DFT results

compound	space group	case	theory	remark	result	measured
CaPb2O5	C2/c, #15	-	GGA-PBEsol	doubtful	hole mass (harmonic mean over directions) 2.138 m_e	-
InZr4SnN4	Cm	-	r²SCAN	-	volume 16.1 Å³/atom	-
RhNiCu2Al4	Imm2, #44	-	r²SCAN	-	density 6.477 g/cm³; mean distance to the nearest neighbour 2.530 Å; lattice constant a 5.869 Å; lattice constant b 5.883 Å; lattice constant c 11.78 Å	-
BaCaZr2O6	Amm2, #38	-	DFT-LDA	-	theoretical band gap 3.31 eV	-
calcium zirconium oxide	P4/mbm, #127	-	GGA-PBEsol	-	theoretical smallest direct gap 3.190 eV	-
ordered Hf0.75Zr0.25Fe	P4/mmm, #123	-	PET-OMat-S (machine-learned potential)	-	bulk modulus 165 GPa	-
C16H12N2O8PtS4	P-1, #2	at 6 GPa	HSE06+D3(BJ)	doubtful: the cell isn't fully relaxed	volume 9.2 Å³/atom	C16H12N2O8PtS4 (P-1) at ambient pressure: volume 11.49 Å³/atom (173 K, diffraction)
Fe2Ir2Pd3	R3m, #160	on the lattice of Fe2Co2Pd3	HSE	-	theoretical band gap 0.00 eV	-
MoNi2Zn	P4/mmm, #123	-	r²SCAN	-	formation energy -0.13 eV/atom	-
Ti3Ni3Ge2Si	Imm2, #44	on the lattice of Ti3Pt3Ge2Si	HSE	-	theoretical smallest direct gap 0.934 eV	-
Ti3V3Ir2	R32	-	r²SCAN+rVV10	-	theoretical band gap 0.00 eV	-
CsLaCdTe3	Cmcm, #63	-0.75% uniaxial strain along [100]	HSE	-	longest distance from Cd to its first shell of neighbours 2.905 Å; mean transverse strain 0.165 %	-
AlTaNi2	P4/mmm, #123	-	HSE	-	volume 12.8 Å³/atom	-
Ga2SeTe2	Imm2, #44	-	r²SCAN	-	volume 30.2 Å³/atom	-
ordered In0.5Al0.5S	Cm, #8	-	GGA-PBEsol	-	mean electron effective mass 0.21 m_e	-
Hf2ZrVN4	Pmmm, #47	at 6 GPa	DFT-LDA	-	density of states within about 0.2 eV of the Fermi level 0.504 states/eV per atom; largest spin moment on one atom 0.000 μB	-
In6AlAs2P5	Cm	-	GGA-PBEsol	-	mean electron effective mass 0.05 m_e	-
Mn5Ir4	I4/mmm, #139	at 3 GPa	v2-sregTM	not the ground state; doubtful	theoretical band gap 0.00 eV	-
NbCu3Al	Cmcm, #63	+0.75% uniaxial strain along [001]	GGA-PBEsol	-	volume 13.3 Å³/atom	-
Mg3Cd2Zn3S8	Cm, #8	at 12 GPa	r²SCAN	-	hole mass (harmonic mean over directions) 0.618 m_e	-
Cr3Re4	I4/mmm	-	r²SCAN	-	theoretical band gap 0.00 eV	-
Nb4Al	Fmmm, #69	+1.5% uniaxial strain along [001], other dimensions held	PET-OMAD-S (machine-learned potential)	-	energy relative to the unstrained cell 2.383 meV/atom; uniaxial stress, positive in tension 2.908 GPa	-
Fe2NiSi	P4/mmm, #123	-	PET-OMat-S (machine-learned potential)	without LO-TO splitting	highest zone-center phonon frequency 343 cm-1	-
MoIr2Co	Ama2	+1% uniaxial strain along [100]	r²SCAN	-	net magnetic moment 0.34 μB/atom	-